Computed values

According to PET-OMat-S (machine-learned potential), Ir4Al2InSn3 (space group Pm) has a volume per atom of 19 Å3/atom.
At the OFR2 level, Co3AuN (space group Pm-3m) shows a volume per atom of 11 Å3/atom.
At the DFT-PBEsol level, Mo2Ir3Co3 (space group Amm2) shows a volume per atom of 13 Å3/atom.
According to DFT-PBEsol, Ag3SbSe3Te (space group R3m) has a volume per atom of 33 Å3/atom.
According to r2SCAN+rVV10, IrCu2In3 (space group C2/m) has a volume per atom of 16 Å3/atom.
At the DFT-PBEsol level, MgPb2SnSe4 (space group Cmmm) shows a volume per atom of 26 Å3/atom.
According to EAM (force field), TaNi6Cu5 (space group P2/m) has a volume per atom of 12 Å3/atom.
At the DFT-PBEsol level, Rb2NiSb2 (space group Cmcm) shows a volume per atom of 33 Å3/atom.
According to DFT-r2SCAN, Ba3ZnInGe2 (space group C2/c) has a volume per atom of 33 Å3/atom.
At the DFT-HSE06 level, In3GaAl2As5P (space group Cm) shows a volume per atom of 25 Å3/atom.
At the DFT-PBEsol level, Ta2W5 (space group C2/m) shows a volume per atom of 16 Å3/atom.
At the DFT-r2SCAN level, Pd3Au3In2 (space group Pmmm) shows a volume per atom of 17 Å3/atom.
According to DFT-PBEsol, La4PtAu3Ge8 (space group Cm) has a volume per atom of 21 Å3/atom.
According to BLYP, hexagonal diamond elemental silicon (space group P6_3/mmc) has a volume per atom of 22 Å3/atom. Experimentally, Si (Fd-3m) has a volume of 20.02 Å³/atom (300 K, diffraction).
At the BLYP level, Sr4AgAu3Bi4 (space group P-43m) shows a volume per atom of 33 Å3/atom.
According to DFT-PBEsol, NiNbO4 (space group I41md) has a volume per atom of 10 Å3/atom.
At the MACE-MPA-0+D3(BJ) (machine-learned potential) level, Si2SSe3 (space group C2/m) shows a volume per atom of 27 Å3/atom.
According to DFT-HSE06, TaMo5 (space group C2/m) has a volume per atom of 16 Å3/atom.
According to DFT-r2SCAN, Fe5Rh3 (space group Im-3m) has a volume per atom of 13 Å3/atom.
According to DFT-r2SCAN, silver aluminum diselenide (space group P4_2/m) has a volume per atom of 30 Å3/atom. In the lab, AgAlSe2 (I-42d) shows a volume of 23.83 Å³/atom (diffraction).
According to PET-OMAD-S+D3(BJ) (machine-learned potential), InGaTe5 (space group Cmc2_1) has a volume per atom of 29 Å3/atom.
At the r2SCAN+rVV10 level, Ge3S2I2 (space group C2/m) shows a volume per atom of 28 Å3/atom.
At the DFT-r2SCAN level, Lu2VBiO8 (space group I-4) shows a volume per atom of 12 Å3/atom.
According to rev-vdW-DF2, ZrSnPtSe5S (space group Cm) has a volume per atom of 23 Å3/atom.
According to SOGGA11, Hf2Au2In (space group P42/mnm) has a volume per atom of 20 Å3/atom.
According to PET-OMat-S (machine-learned potential), ZrMn6AlIn3Sn2 (space group P-6m2) has a volume per atom of 17 Å3/atom.
At the DFT-PBEsol level, Zr2ZnIn (space group Pmmm) shows a volume per atom of 19 Å3/atom.
At the PET-MAD-S 1.6 (machine-learned potential) level, Ag2GaBS4 (space group I-4) shows a volume per atom of 19 Å3/atom.
At the PET-MAD-S 1.6 (machine-learned potential) level, Mg3Au2Zn4 (space group C2/m) shows a volume per atom of 18 Å3/atom.
According to MACE-MPA-0 (machine-learned potential), Mo2GeSi3 (space group P4mm) has a volume per atom of 14 Å3/atom.
According to PET-OMat-S (machine-learned potential), Pt5PbP (space group P4/mmm) has a volume per atom of 17 Å3/atom.
According to SevenNet-0 (machine-learned potential), LaY3Hf4O14 (space group R-3m) has a volume per atom of 14 Å3/atom.